Computed values

compound & symmetry & system & experiment & theory & remark & result \\
\hline
TaNbC & P$\bar{3}$m1, #164 & - & - & MACE-MPA-0 (machine-learned potential) & - & VRH shear modulus G 104.7 GPa; Young's modulus E in the Hill approximation 277.0 GPa; single-crystal elastic constant C11 431.8 GPa; single-crystal elastic constant C12 165.5 GPa; single-crystal elastic constant C13 171.6 GPa; single-crystal elastic constant C33 462.1 GPa \\
Ba$_{2}$TiSnO$_{6}$ & Amm2, #38 & - & - & PBEsol+U & - & mean atomic volume 13.6 Å³ per atom \\
PtNi3Si4 & Pm & +1.5% biaxial strain in the (001) plane & - & LDA & - & electronic density of states near the Fermi level (within about 0.2 eV) 0.259 states/eV per atom \\
ZnReS$_{4}$ & P2/m, #10 & - & - & GGA-PBEsol & - & electronic density of states near the Fermi level (within about 0.2 eV) 0.460 states/eV per atom \\
B$_{3}$N$_{2}$As & C2/m, #12 & - & - & LDA & - & electronic density of states near the Fermi level (within about 0.4 eV) 0.104 states/eV per atom \\
Mo4SSe4Te3 & P3m1 & +3% biaxial strain in the (0001) plane & - & HSEsol & doubtful: the step to a band edge, which was taken from another method's bands, may not hold here & computed energy gap 0.00 eV \\
GaBP2 & P-4m2 & - & - & r²SCAN & - & B$_{0}$ 120 GPa \\
L12 FeCu$_{3}$ & - & - & - & MACE-MPA-0 (machine-learned potential) & not the ground state & lowest zone-centre optic mode frequency (negative when imaginary) 150.9 cm^-1 \\
NiCu$_{2}$Zn & P4/mmm, #123 & (001) in-plane biaxial strain of -1.6% & unstrained NiCu2Zn (P4/mmm): volume 12.01 Å³/atom (diffraction) & CHGNet 0.3.0 (machine-learned potential) & - & mean atomic volume 11.8 Å³ per atom \\
W4Te3S5 & - & sheet, -1.5% biaxial strain in its plane & - & GGA-PBEsol & - & electronic density of states near the Fermi level (within about 0.2 eV) 0.272 states/eV per atom; E$_{strained}$ − E$_{unstrained}$ 7.170 meV atom⁻¹; mean in-plane 2D stress (positive = tensile) -2.170 N/m \\
HfNbN$_{2}$ & P$\bar{6}$m2, #187 & - & - & GGA-PBE & - & ΔE$_{f}$ -1.39 eV/atom \\
Ni$_{4}$Si$_{3}$Ge & Pm, #6 & (010) in-plane biaxial strain of -1.2% & - & MACE-MPA-0 (machine-learned potential) & - & mean atomic volume 12.4 Å³ per atom \\